First-principles data

With r2SCAN+rVV10, we obtain for chalcopyrite In0.5Ga0.5P (102) an E_surf of 0.93 J/m^2. Calculations on the (10-13) surface of InSnBi in P63/mmc with r2SCAN+rVV10 yield a work function φ of 4.06 eV. With r2SCAN, we obtain for TlTa3O8F2 (021) in Cmmm (remark: may be polar) an E_surf of 1.01 J/m^2. In the lab, MgAgSb (I-4c2) shows a volume of 22.27 Å³/atom (diffraction). With r2SCAN, we obtain for beta-magnesium silver antimonide in P4/nmm an average volume per atom of 22.2 Å³ per atom. With HSE06, we obtain for Hg3As2Se6 in I-43m a theoretical energy band gap of 2.17 eV. With r2SCAN+rVV10, we obtain for ordered In0.5Ga0.5Te in R3m (temperature: 300) a κph ∥ c (300 K, BTE, r2SCAN) of 1.26 W/(m K). With r2SCAN, we obtain for ordered Ba0.5Sr0.5VO3 in P63/mmc a largest atomic magnetic moment of 0.82 Bohr magnetons, a saturation magnetisation μ_0M_s of 0.19 T, a modulus of the electron spin polarization P(EF) of 100 % and an energy change from FM to the most stable non-FM ordering of 32 meV per magnetic atom. With revTPSS, we obtain for In2Ti5O12 in C2/m a total magnetic moment per atom of 0.00 μ_B/atom. Calculations on Pb4HfTi3O12 in I4mm with Meep, on r2SCAN with the gap of HSE06 yield a flat-lens zone efficiency η under 532 nm illumination of 51 %. Calculations on CaInO2 in R-3m with r2SCAN yield a width of the transparency window above the lowest plasmon of 2.75 eV, an energy width of the hyperbolic regime of 1.10 eV, a chroma C* of 8, a lightness index L* of 41, a redness (a*) of -2 and a b* of -7. Calculations on gallium orthovanadate in C2/m with r2SCAN+U yield a mass per unit volume of 4.36 g/cm³ and a formation energy ΔEcp relative to the most competing phases of 21 meV atom⁻¹. With r2SCAN, we obtain for Sr2Mg2Ge3 in Cmcm a total magnetic moment per atom of 0.00 μ_B/atom. With r2SCAN, we obtain for Os2GeSi2 in Pbcn a bulk modulus B0 of 230 GPa. With r2SCAN, we obtain for CsRbBi2 in P212121 a bulk modulus B0 of 10 GPa. Calculations on LiMg2Bi2 in C2/m with r2SCAN+rVV10 yield a total magnetic moment per atom of 0.00 μ_B/atom. With r2SCAN, we obtain for the (11-20) surface of Al2Ti3Si2O13 in P312 an E_vac − E_VBM of 8.28 eV. Calculations on Re2IrAl2 (110) in I4/mmm with r2SCAN yield an E_surf of 2.54 J/m^2. With r2SCAN, we obtain for MgScZr2N4 in P4/mmm a mass per unit volume of 5.56 g/cm³, a formation energy ΔEcp relative to the most competing phases of -1 meV atom⁻¹, an energy of cohesion of 6.40 eV per atom and a DOS at EF of 0.12 per eV per atom. Calculations on Cs4AgNi2AuO8 in Cm (temperature: 300) with Boltzmann equation in the hybrid HSE06 yield an average phonon linewidth-to-frequency ratio at 300 K from the Boltzmann transport equation with HSE06 of 4.82 % and a relative coherence contribution to the lattice thermal conductivity at 300 K (BTE, HSE06) of 16.95 %. With r2SCAN+rVV10, we obtain for GeNbCl5F3 in P-1 a formation enthalpy of -1.94 eV per atom. Calculations on the (10-11) surface of ScW2C3 in P63/mmc with PBEsol yield a work function φ of 4.14 eV. With r2SCAN, we obtain for MgZn4Be3Te8 in P1 a formation enthalpy of -0.57 eV per atom. With r2SCAN, we obtain for Na2PtAl3O6 in R-3m a theoretical energy band gap of 0.00 eV. Calculations on La6Y5ScO18 in P21/c with r2SCAN yield an εs of 36.2.